DFT results

| Crystal | Symmetry | Case | measured | Theory | Remark | Top optical phonon [cm-1] |
|---|---|---|---|---|---|---|
| hexagonal Y2O2S | P-3m1 | - | - | DFT-PBEsol | without LO-TO splitting | 461 |
| rutile SnO₂ | P4₂/mnm | -3% biaxial strain in the (001) plane | unstrained SnO2 (rutile, P42/mnm): highest zone-centre phonon 782 cm⁻¹ (single crystal, B2g) | rigid-ion Morse (force field) | without LO-TO splitting | 930 |
| LaPb₃ intermetallic | Pm-3m | at 8 GPa | - | DFT-PBEsol | without LO-TO splitting | 146 |
| rock-salt NbC | Fm-3m | +2.4% uniaxial strain along [110] | unstrained NbC (Fm-3m): zone-centre TO phonon 567 cm⁻¹ (zone-centre optical mode, TO and LO not distinguished) | PET-OMAD-S (machine-learned potential) | without LO-TO splitting | 532 |
| potassium sodium telluride KNaTe | P4/nmm | - | - | PET-OMat-S (machine-learned potential) | without LO-TO splitting | 181 |
| Ti3CdC | Pm-3m | - | - | DFT-r2SCAN | without LO-TO splitting | 655 |
| wurtzite ZnO | P63mc | at 4 GPa | ZnO (P63mc) at ambient pressure: highest zone-centre phonon 551.7 cm⁻¹ (single crystal, 10 K, inelastic neutron scattering) | PET-OMAD-S (machine-learned potential) | without LO-TO splitting | 546 |
| 2H-Ag | - | +1% biaxial strain in the (0001) plane, other dimensions held | - | DFT-PBEsol | without LO-TO splitting | 172 |
| titanium sulfide TiS₂ | I4₁/amd | - | - | DFT-PBEsol | without LO-TO splitting | 320 |
| TiMo2 | I4/mmm | - | - | DFT-PBEsol | without LO-TO splitting | 264 |
| sulvanite Cu3NbSe4 | P-43m | - | - | DFT-PBEsol | without LO-TO splitting | 316 |
| LaZn intermetallic | Pm-3m | at 4 GPa | - | PET-OMAD-S (machine-learned potential) | without LO-TO splitting | 137 |
| Zn₂HgSSe₂ | I-4m2 | - | - | Stillinger-Weber (force field) | without LO-TO splitting | 427 |
| α-KHF₂ | I4/mcm | - | highest zone-centre phonon 1450 cm⁻¹ (infrared absorption between 90 and 293 K) | DFT-PBEsol | without LO-TO splitting | 1786 |
| tungsten iridium germanide WIrGe₂ | Fm-3m | - | - | DFT-r2SCAN | without LO-TO splitting | 206 |
| titanium nitride TiN | - | +2.4% uniaxial strain along [111] | - | PET-OMAD-S (machine-learned potential) | without LO-TO splitting | 525 |
| aluminum arsenide AlAs | - | - | highest zone-centre phonon 363 cm⁻¹ (zinc blende, Raman) | DFT-PBEsol | without LO-TO splitting | 353 |
| antifluorite Li₂S | Fm-3m | +3% shear strain between [110] and [001] | unstrained Li2S (Fm-3m): highest zone-centre phonon 373 cm⁻¹ (powder, Raman spectroscopy) | DFT-PBE | without LO-TO splitting | 378 |
| Heusler TaRu₂Ga | Fm-3m | - | - | DFT-PBEsol | without LO-TO splitting | 245 |
| gamma-TiAl | P4/mmm | - | - | MEAM (force field) | without LO-TO splitting | 387 |
| ilmenite-type ZnSiO₃ | R-3 | - | - | PET-OMAD-S (machine-learned potential) | without LO-TO splitting | 765 |
| CsCl-type ScAg | - | - | - | DFT (LDA) | without LO-TO splitting | 182 |
| rock-salt PbSe | Fm-3m | +1.5% uniaxial strain along [001] | unstrained PbSe (Fm-3m): zone-centre TO phonon 44 cm⁻¹ (300 K) | DFT-PBEsol | without LO-TO splitting | 55 |
| RhIrAgCu intermetallic | P3m1 | - | - | DFT-PBEsol | without LO-TO splitting | 243 |
| ordered In₀.₅Ga₀.₅N | R3m | +2.4% uniaxial strain along [0001] | - | DFT-PBEsol | without LO-TO splitting | 626 |
| Ge₂Sn | I4₁/amd | - | - | DFT-PBEsol | without LO-TO splitting | 242 |
| ZnGeN2 | R-3m | -3.6% biaxial strain in the (0001) plane | unstrained ZnGeN2 (Pna21): highest zone-centre phonon 785.9 cm⁻¹ (single crystal, polarized micro-Raman) | PET-MAD-S 1.6+D3(BJ) (machine-learned potential) | without LO-TO splitting | 731 |
| Lu | P63/mmc | +3% biaxial strain in the (0001) plane | - | DFT-PBE | without LO-TO splitting | 124 |
| scandium indium gallium nitride ScInGaN₃ | P3m1 | - | - | PET-OMat-S+D3(BJ) (machine-learned potential) | without LO-TO splitting | 614 |
| RbBr | Fm-3m | on the lattice of KBr | RbBr (Fm-3m): highest zone-centre phonon 88 cm⁻¹ (film, far-infrared transmission) | DFT-r2SCAN | without LO-TO splitting | 120 |
| alpha-Sn | Fd-3m | - | Sn (diamond cubic (alpha-Sn), Fd-3m): highest zone-centre phonon 198 cm⁻¹ (film, 300 K, Raman spectroscopy) | DFT-PBEsol | without LO-TO splitting | 184 |
| rhombohedral YOF | - | - | - | DFT-PBEsol | without LO-TO splitting | 487 |